First-principles data

| Formula | Space group | Case | Functional | Volume [Å³/atom] | lab value |
|---|---|---|---|---|---|
| AlY3N4 | #65 | chemically ordered, Cmmm | DFT (PBEsol) | 13.0 | - |
| ordered In0.5Ga1.5O3 | #146 | -1.2% axial strain in the [0001] direction | PBE+D3(BJ) | 10.7 | - |
| Sn3Te2 | #11 | - | DFT (PBE) | 33.2 | - |
| PdPtFe2 | #123 | biaxially strained by -1% in the (100) plane | MACE-MPA-0 (machine-learned potential) | 13.9 | - |
| AlNbTiC | #164 | P-3m1 configuration, 0% heteroatomic pairs | DFT (r2SCAN) | 14.2 | - |
| Hf2SrBaO6 | #38 | - | MACE-MPA-0 (machine-learned potential) | 14.5 | - |
| ZnSnO2 | #11 | - | rVV10 | 16.1 | - |
| AlIn2SbAs2 | #156 | - | PET-OMat-S+D3(BJ) (machine-learned potential) | 28.5 | - |
| Mn3InC | Pm-3m | - | DFT (PBEsol) | 11.5 | - |
| cubic TiC | - | - | SCAN | 10.1 | volume = 10.13 Å³/atom (diffraction) |
| WTiC | #156 | - | DFT (r2SCAN) | 12.5 | - |
| BiSnCu2 | #187 | - | DFT (PBEsol) | 19.7 | - |
| M'-type TaLuO4 | - | +1.5% axial strain in the [010] direction | DFT (r2SCAN) | 12.1 | unstrained TaLuO4 (P2/c): volume = 11.92 Å³/atom (diffraction) |
| NbTiSr2O6 | #123 | +0.5% axial strain in the [100] direction | DFT (PBE) | 12.9 | - |
| Pb3SnSe4 | P4/mmm | - | DFT (PBEsol) | 27.9 | - |
| HYO2 | #62 | - | PET-OMAD-S+D3(BJ) (machine-learned potential) | 11.5 | - |